First-principles data

1. CdZnTeSe (R3m, No. 160): HSE06+D3 calculated band gap 1.7 eV
2. Zn2GeSe4 (I-42m, No. 121): r²SCAN calculated band gap 2.0 eV
3. Mg2CdSe3 (Cmc21, No. 36): DD-RSH-CAM with spin-orbit coupling calculated band gap 3.6 eV
4. NaMgAs (P4/nmm, No. 129), start: r²SCAN: GW (G₀W₀@r2SCAN) calculated band gap 2.3 eV
5. Ba2CuScO4 (P4/mmm, No. 123): r2SCAN0 calculated band gap 4.4 eV
6. BaSr3O4 (Pm-3m): HSE06 calculated band gap 3.9 eV
7. CdZn4Se5 (I-4m2, No. 119): G0W0 with spin-orbit coupling calculated band gap 2.3 eV [experiment: Cd0.2Zn0.8Se (alloy, zincblende, F-43m): band gap 2.37 eV (film, 300 K, spectroscopic ellipsometry)]
8. LiBa2Pd (R3m, No. 160): r2SCAN+rVV10 calculated band gap 0.0 eV
9. P2Te3O11 (P21/c, No. 14): r2SCANh calculated band gap 4.8 eV
10. Ag2SnTeSe2 (Cmc21, No. 36): HSE06+D3 calculated band gap 0.9 eV
11. CuHgSI (Pna21, No. 33): an optimally tuned hybrid with spin-orbit coupling calculated band gap 2.0 eV
12. ZnO: DD-RSH-CAM with spin-orbit coupling calculated band gap 3.9 eV [experiment: band gap 3.4 eV (0 K)]